Calculations on anatase hafnia with DFT (LDA) (remark: without LO-TO splitting) yield a highest-frequency Γ mode without LO–TO splitting of 671 cm^-1. Measurements on HfO2 (P21/c) find a highest zone-centre phonon of 773 cm⁻¹ (Raman scattering).
With MACE-MPA-0 (machine-learned potential), we obtain for trigonal gallium antimonate (P3_121) (remark: without LO-TO splitting) a highest-frequency Γ mode without LO–TO splitting of 792 cm^-1.
With PBE+D3(BJ), we obtain for trigonal ZrHfS2Se2 (P-3m1) ((0001) in-plane biaxial strain of +1%) (remark: without LO-TO splitting) a highest-frequency Γ mode without LO–TO splitting of 311 cm^-1.
Calculations on cubic strontium hydride fluoride (F-43m) with DFT (LDA) (remark: without LO-TO splitting) yield a highest-frequency Γ mode without LO–TO splitting of 871 cm^-1.
With SevenNet-0+D3(BJ) (machine-learned potential), we obtain for monoclinic TiSiN2O (Cc) (remark: without LO-TO splitting) a highest-frequency Γ mode without LO–TO splitting of 914 cm^-1.
Calculations on trigonal MoNbS2Se2 (P3m1) with GFN1-xTB (tight binding) (remark: without LO-TO splitting) yield a highest-frequency Γ mode without LO–TO splitting of 362 cm^-1.
Calculations on rhombohedral titanium niobium nitride (Ti4NbN5) (R-3m) with DFT-PBEsol (remark: without LO-TO splitting) yield a highest-frequency Γ mode without LO–TO splitting of 607 cm^-1.
With DFT-PBEsol, we obtain for hexagonal Mn2SSe (P-6m2) (remark: without LO-TO splitting) a highest-frequency Γ mode without LO–TO splitting of 276 cm^-1.
With EAM (force field), we obtain for orthorhombic FePtNi2 intermetallic (Cmmm) (remark: without LO-TO splitting) a highest-frequency Γ mode without LO–TO splitting of 292 cm^-1.
With GFN1-xTB (tight binding), we obtain for B20 cobalt monosilicide ((111) in-plane biaxial strain of +0.5%) (remark: without LO-TO splitting) a highest-frequency Γ mode without LO–TO splitting of 410 cm^-1. In experiments on unstrained CoSi (P213), the highest zone-centre phonon is 420 cm⁻¹ (single crystal, infrared reflectivity).
Calculations on rhombohedral indium gallium aluminum nitride (In5GaAlN7) (R3m) with DFT-PBE (remark: without LO-TO splitting) yield a highest-frequency Γ mode without LO–TO splitting of 733 cm^-1.
With PET-OMat-S (machine-learned potential), we obtain for tetragonal Li6NI3 (I4/m) (remark: without LO-TO splitting) a highest-frequency Γ mode without LO–TO splitting of 584 cm^-1.